## monoclinic CeZrV2Ge2 [P21/m]
DFT (PBE) results
enthalpy of formation: -0.55 eV atom⁻¹

## orthorhombic CsAl2F7 [Pmma]
r2SCAN+rVV10 results
V/N: 14.2 Å^3/atom

## ilmenite-type LiAsO3
hybrid DFT (HSE06) results
theoretical VBM–CBM gap: 6.00 eV

## cubic perovskite BaVO3
r2SCAN+U+rVV10 results
enthalpy of formation: -2.90 eV atom⁻¹

## LiCaCrF6 [P-31c]
PBE0 results
PBE0 band gap: 6.86 eV

## monoclinic MnFe5O8 [C2/m]
r2SCAN+U results
largest local moment: 4.09 μ_B
magnetic polarization J: 0.69 T
energy of the lowest non-ferromagnetic order relative to the ferromagnetic state: -237 meV per magnetic atom
experimental value: Mn0.5Fe2.5O4 (alloy, spinel, Fd-3m): saturation moment per atom = 0.643 μB

## orthorhombic NaNO3 [Fdd2]
DFT (r2SCAN) results
V/N: 12.4 Å^3/atom
experimental value: NaNO3 (R-3c): volume = 12.28 Å³/atom (diffraction)

## rhombohedral FeGeO3Br [R-3]
r2SCAN+rVV10 results
enthalpy of formation: -1.48 eV atom⁻¹

## Co2Pt3O8 [R-3m]
r2SCAN+U results
V/N: 11.7 Å^3/atom

## rhombohedral UMo8 [R-3]
DFT (PBE) results
magnetic moment: 0.00 μB/atom

## orthorhombic BaGeOTeSe [P212121]
HSE06+D3 results
theoretical VBM–CBM gap: 2.79 eV

## orthorhombic FeAuF4 [Pmna]
r2SCAN+U results
density: 5.91 g/cc
E_compound − E_competing phases: 97 meV/atom

## monoclinic Rb8Pd3Sb8 [C2/m]
DFT (PBEsol) results
density: 4.85 g/cc

## hexagonal TmAgPb [P-62m]
DFT (r2SCAN) results
V/N: 23.9 Å^3/atom

## PuZr2Si2Te2 [I4/mmm]
DFT (PBE) results
magnetic moment: 0.89 μB/atom

## scheelite-type NaIO4
hybrid DFT (HSE06) results
theoretical minimum direct band gap: 3.94 eV

## monoclinic Fe2(OH)F5 [C2]
r2SCAN+U results
V/N: 10.9 Å^3/atom

## tetragonal EuNi2As2 [P4/nmm]
DFT (PBE) results
V/N: 16.9 Å^3/atom

## CaCu3V4O12 [Im-3]
DFT (PBE) results
enthalpy of formation: -1.94 eV atom⁻¹

## rhombohedral TlAsF6 [R-3]
an optimally tuned hybrid (PBE-based, with a spin-orbit correction) results
theoretical smallest vertical gap minus fundamental gap at the optimally tuned hybrid level: 0.13 eV

## trigonal Zr3PdPt2Sn3 [P3m1]
hybrid DFT (HSE06) results
theoretical minimum direct band gap: 1.77 eV

## tetragonal Sr2HgF6 [I4/mmm]
DFT (r2SCAN) results
enthalpy of formation: -3.36 eV atom⁻¹

## orthorhombic FeO(OH) [Pca21]
r2SCAN+U results
density: 4.42 g/cc
E_compound − E_competing phases: 6 meV/atom
experimental value: FeO(OH) (goethite, Pnma): density = 4.4 g/cm³ (specific gravity)

## cubic NaLi2As [Fm-3m]
r2SCANh results
V/N: 16.2 Å^3/atom